formula  space group  case  method  remark  result  expt.
Zr5S2  C2/c  -  r2SCAN meta-GGA  -  ρ 6.28 g/cm^3; energy relative to the most stable decomposition products 58 meV per atom; cohesion energy 5.92 eV/atom; electronic DOS g(EF) 0.56 per eV per atom  -
HfIr3B4  P6_3/m  -  r2SCAN meta-GGA  -  shear modulus G 112 GPa; elastic modulus (E) 295 GPa  -
Ti2Sn3  Cmce  -  r2SCAN meta-GGA  -  ρ 7.15 g/cm^3; energy relative to the most stable decomposition products -12 meV per atom; cohesion energy 4.10 eV/atom; electronic DOS g(EF) 0.40 per eV per atom  -
AgCuHgGeTe4  I-4  (102)-oriented surface  r2SCAN meta-GGA  -  surface formation energy 0.30 J/m²  -
GeBr2F2  C2/c  -  r2SCAN+rVV10  -  V/N 24.0 Å³/atom  -
NbAg8Ge7Si8P24  Cm  -  r2SCAN meta-GGA  -  computed band gap Eg 0.00 eV  -
SrIn  Fdd2  (010) surface  RPBE  -  DFT-RPBE adsorption energy E_ads of H -0.10 eV; adsorption energy of OH calculated with the RPBE functional -1.50 eV; RPBE ΔΔE_ads (H − OH) 1.41 eV  -
Ca(SH)Br  P6_3mc  -  r2SCAN+rVV10  -  total magnetic moment per atom 0.00 μB per atom  -
Ag8Bi7MoF32  C2/m  -  r2SCAN0  the magnetic order is undecided  max. atomic moment 1.77 μ_B; μ0M 0.05 T  -
rhombohedral LaAlO3  R-3c  (11-20) surface  r2SCAN meta-GGA  on (11−20), nearest to Al and O  dissociation barrier of adsorbed H2 (r2SCAN) 0.54 eV; r2SCAN H2(g) dissociative chemisorption barrier 0.444 eV; H2 dissociated-state energy with the fragments next to each other (r2SCAN meta-GGA) -0.43 eV; TS energy for H2 bond scission calculated with the r2SCAN meta-GGA 0.44 eV  -
sulvanite-type Cu3VTe4  -  -  an optimally tuned hybrid (PBE-based, with a spin-orbit correction)  -  computed difference between the minimum direct gap and the fundamental gap with the optimally tuned hybrid functional 0.31 eV  -
Nb2AlB6  P6/mmm  H at an interstitial site (H_i)  r2SCAN meta-GGA  -  binding energy of an extra hydrogen atom to the host lattice -1.95 eV; relaxation volume of one H interstitial 3.2 Å3; change in the cell's net magnetic moment due to a single hydrogen interstitial 0.00 μ_B  -
ZrO2  P4_2/nmc  -  r2SCAN meta-GGA  -  ρ 6.03 g/cm^3; energy relative to the most stable decomposition products 27 meV per atom; cohesion energy 7.51 eV/atom  density = 6.09 g/cm³ (tetragonal, ceramic, Y2O3-stabilised); ZrO2 (phase not stated): cohesive energy = 7.7 eV per atom (heat of atomization, solid oxide)
Nb4GaB  Cmcm  -  r2SCAN meta-GGA  -  total magnetic moment per atom 0.00 μB per atom  -
BaMo(PO4)2  P-1  -  r2SCAN+U  -  shear modulus G 37 GPa; elastic modulus (E) 94 GPa  -
CaRh2O4  Pnma  -  r2SCAN meta-GGA  -  hydrogenic donor binding energy 101.0 meV; orbit radius of a donor electron in the hydrogenic model 5.6 angstrom; static relative permittivity εr screening a point charge 12.8  -
TiTaGe  P4/nmm  -  r2SCAN meta-GGA  -  formation enthalpy -0.49 eV/atom  -
ScTiN2  P4/mmm  (110) surface  r2SCAN meta-GGA  -  E_vac − EF 2.41 eV  -
KGeAs  P63mc  (10-10) surface  r2SCAN meta-GGA  -  surface formation energy 0.49 J/m²  -
Mo3P  I-42m  -  r2SCAN meta-GGA  -  V/N 14.4 Å³/atom  volume = 14.46 Å³/atom (173 K, diffraction)
CrIr5  Cmmm  (131)-oriented surface  RPBE  -  DFT-RPBE adsorption energy E_ads of H -0.493 eV  -
half-Heusler HfIrSb  F-43m  -  r2SCAN meta-GGA  -  ρ 13.09 g/cm^3; energy relative to the most stable decomposition products -280 meV per atom; cohesion energy 6.39 eV/atom  -
Ta2Nb  P-3m1  (01-11)-oriented surface  r2SCAN meta-GGA  -  surface formation energy 2.47 J/m²  -
Sc2SiTe  R-3m  -  HSE06 hybrid DFT  -  computed band gap Eg 0.00 eV  -